When the Cu-Al compound Cu$_{15}$Al$_{4}$ (space group #123) (-1% biaxial strain in the (001) plane) is calculated with EAM (force field), the average volume per atom is 12.3 A^3/atom. When GaAlBN3 (space group Cmcm) is calculated with rev-vdW-DF2, the average volume per atom is 10.1 A^3/atom. We ran rev-vdW-DF2 on MoSSe (space group #164) (-4.5% biaxial strain in the (0001) plane) and found that its average volume per atom is 18.2 A^3/atom. When the Ti-Co-Al compound Ti$_{2}$CoAl (space group #123) is calculated with MACE-MPA-0 (machine-learned potential), the incompressibility is 138 GPa. When the indium gallium aluminum phosphide InGaAlP$_{3}$ (space group #8) is calculated with DFT (PBE), the average volume per atom is 22.6 A^3/atom. When Ge$_{3}$SSe$_{2}$ (space group #71) is calculated with PET-MAD-S 1.6 (machine-learned potential) (remark: without LO-TO splitting), the highest Γ-point phonon frequency is 174 cm^-1. We ran DFT (r2SCAN) on Be$_{3}$HgS$_{2}$Se$_{2}$ (space group #25) and found that its heat of formation is -0.79 eV/atom. We ran DFT (PBEsol) on ordered Sc$_{0.5}$In$_{0.5}$N (space group #166) (-4.5% uniaxial strain along [0001], other dimensions held) and found that its mean nearest-neighbour (NN) spacing is 2.229 angstrom, its min. Sc–1NN distance is 2.211 angstrom and its maximum distance from Sc to its first-shell neighbors is 2.211 angstrom. When Bi3InN4 (space group Pmmm) is calculated with MACE-MPA-0 (machine-learned potential), the average volume per atom is 16.1 A^3/atom. We ran DFT (r2SCAN) on the lanthanum boride LaB$_{2}$ (space group #191) (+3% biaxial strain in the (11-20) plane) (remark: without LO-TO splitting) and found that its highest Γ-point phonon frequency is 728 cm^-1. We ran PET-OMAD-S (machine-learned potential) on Cd$_{4}$MgSe$_{2}$Te$_{3}$ (space group #119) (+0.75% uniaxial strain along [110]) and found that its average volume per atom is 31.3 A^3/atom. When HfSi7C8 (space group P3m1) is calculated with HSE06@PBE, the calculated lowest direct band-gap energy E$_{dir}$ is 2.087 eV. We ran DFT (PBE) on the zirconium oxide ZrO$_{2}$ (space group #62) and found that its ε(0) is 8.3. In the lab, ZrO2 (phase not stated) shows a static permittivity of 25 (gate dielectric). When fluorite-type SnO2 (space group Fm-3m) is calculated with DFT (LDA), the average volume per atom is 10.7 A^3/atom. In experiments on SnO2 (P42/mnm), the volume is 11.91 Å³/atom (diffraction). We ran HSEsol on a sheet of SnGeS4 (+1% uniaxial strain in its plane, at right angles to a shortest lattice vector) and found that its calculated lowest direct band-gap energy E$_{dir}$ is 1.959 eV. We ran GFN1-xTB (tight binding) on ordered Sn$_{0.5}$Ge$_{0.25}$Si$_{0.25}$ (space group #156) (+1.5% biaxial strain in the (0001) plane) and found that its average volume per atom is 28.4 A^3/atom.